Li2Pr2Ge3 (Cmcm): theory against experiment

Volume
- calculated, DFT-r2SCAN: 20.99 Å³/atom
- experiment: 20.53 Å³/atom (200 K, diffraction)